With r²SCAN, we obtain for Au<sub>5</sub>Ga<sub>6</sub>Al<sub>6</sub>Si [No. 8] a V/N of 18.2 Å³/atom.

Calculations on Ba2BeAl2Si3O12 [R3] with r²SCAN yield a V/N of 14.4 Å³/atom.

With r²SCAN, we obtain for HgSc2HfS6 [I41/amd, no. 141] a V/N of 23.1 Å³/atom.

Experimentally, NaV2O4 (C2/c) has a volume of 11.58 Å³/atom (293 K, diffraction). With r²SCAN, we obtain for NaV<sub>2</sub>O<sub>4</sub> [No. 62] a V/N of 10.0 Å³/atom.

Calculations on CaIr<sub>2</sub>As<sub>2</sub> [No. 154] with r²SCAN yield a V/N of 19.9 Å³/atom.

Calculations on Ba<sub>5</sub>FeMo<sub>4</sub>O<sub>20</sub> [No. 88] with r²SCAN+U yield a V/N of 16.6 Å³/atom.

Calculations on K27Li5Si32 [P1] with HSE06 yield a V/N of 30.4 Å³/atom.

With optB86b-vdW, we obtain for Sr<sub>3</sub>As<sub>2</sub>S<sub>6</sub> [No. 161] a V/N of 24.7 Å³/atom.

Calculations on NaBa<sub>4</sub>SiS<sub>4</sub> [No. 5] with r²SCAN yield a V/N of 31.7 Å³/atom.

With r²SCAN, we obtain for MgIr<sub>5</sub>PtZnGa<sub>4</sub> [No. 44] a V/N of 13.9 Å³/atom.

Calculations on TaMoS [No. 129] with r²SCAN yield a V/N of 17.6 Å³/atom.

With r²SCAN+rVV10, we obtain for AgVMoS<sub>4</sub> [No. 63] a V/N of 18.3 Å³/atom.